Na2ZnZrSe4 (#8) | r²SCAN | clamped-ion permittivity ε_∞ computed with the r2SCAN functional: 7.06
Sr2LaN2Cl (P-3m1) | r²SCAN | clamped-ion permittivity ε_∞ computed with the r2SCAN functional: 5.47
Cd2SbBr2 (P21/c) | r²SCAN | clamped-ion permittivity ε_∞ computed with the r2SCAN functional: 6.09
Cd3Zn7Al4Se15 (#1) | r²SCAN | clamped-ion permittivity ε_∞ computed with the r2SCAN functional: 6.21
LiGaSn2O6 (#34) | r²SCAN | clamped-ion permittivity ε_∞ computed with the r2SCAN functional: 3.85
rutile SnO2 (#136) | r²SCAN | clamped-ion permittivity ε_∞ computed with the r2SCAN functional: 4.09; vs experiment: electronic permittivity 4 (rutile)
Al2Ge2TeO10 (#136) | r²SCAN | clamped-ion permittivity ε_∞ computed with the r2SCAN functional: 3.77
MgZnSeS (#156) | r²SCAN | clamped-ion permittivity ε_∞ computed with the r2SCAN functional: 4.92
pyrochlore La2Hf2O7 (Fd-3m) | r²SCAN | clamped-ion permittivity ε_∞ computed with the r2SCAN functional: 4.30
ordered In0.2Al0.8N (#4) | r²SCAN | clamped-ion permittivity ε_∞ computed with the r2SCAN functional: 4.70; vs experiment: In0.2Al0.8N (alloy, P63mc): electronic permittivity 4.8 (film, along c, 300 K, spectroscopic ellipsometry)
spinel Y2CdSe4 | r²SCAN | clamped-ion permittivity ε_∞ computed with the r2SCAN functional: 6.39
Rb2HfO2F2 (#139) | r²SCAN | clamped-ion permittivity ε_∞ computed with the r2SCAN functional: 2.85
TaCu3Po4 (#215) | r²SCAN | clamped-ion permittivity ε_∞ computed with the r2SCAN functional: 9.88
inverse spinel Zn2SnO4 (Imma) | r²SCAN | clamped-ion permittivity ε_∞ computed with the r2SCAN functional: 4.05; vs experiment: Zn2SnO4 (Fd-3m): electronic permittivity 4.06 (film, optical reflectance)
W3SeF16 (#1) | r²SCAN | clamped-ion permittivity ε_∞ computed with the r2SCAN functional: 2.51
RuSbS (Pbca) | r²SCAN | clamped-ion permittivity ε_∞ computed with the r2SCAN functional: 18.15
triclinic NbS3 | r²SCAN | clamped-ion permittivity ε_∞ computed with the r2SCAN functional: 9.46
HfRuTe (F-43m) | r²SCAN | clamped-ion permittivity ε_∞ computed with the r2SCAN functional: 15.81
CsErS2 (#194) | r²SCAN | clamped-ion permittivity ε_∞ computed with the r2SCAN functional: 4.68
Ba2ZrSe2S2 (#139) | r²SCAN | clamped-ion permittivity ε_∞ computed with the r2SCAN functional: 6.92
K4PbI6 (#167) | r²SCAN | clamped-ion permittivity ε_∞ computed with the r2SCAN functional: 3.54
SrMgTe2 (#140) | r²SCAN | clamped-ion permittivity ε_∞ computed with the r2SCAN functional: 6.87
Ag2Cu2MgCdSi2Te8 (#1) | r²SCAN | clamped-ion permittivity ε_∞ computed with the r2SCAN functional: 8.85
AlNb3(PO4)6 (#146) | r²SCAN | clamped-ion permittivity ε_∞ computed with the r2SCAN functional: 3.23
Mg13Ti3O14 (Pm-3m) | r²SCAN | clamped-ion permittivity ε_∞ computed with the r2SCAN functional: 5.25
Ca23HgSn4O32 (#65) | r²SCAN | clamped-ion permittivity ε_∞ computed with the r2SCAN functional: 3.45
Y3CuSiSe7 (#173) | r²SCAN | clamped-ion permittivity ε_∞ computed with the r2SCAN functional: 7.98
CuAlSi2As4 (#82) | r²SCAN | clamped-ion permittivity ε_∞ computed with the r2SCAN functional: 12.01
Si3B2N6 (#217) | r²SCAN | clamped-ion permittivity ε_∞ computed with the r2SCAN functional: 3.67
Cu2HgO4 (#57) | r²SCAN | clamped-ion permittivity ε_∞ computed with the r2SCAN functional: 12.78
Cd2HfSiO6 (#14) | r²SCAN | clamped-ion permittivity ε_∞ computed with the r2SCAN functional: 4.44
wurtzite-derived BeSiN2 | r²SCAN | clamped-ion permittivity ε_∞ computed with the r2SCAN functional: 4.27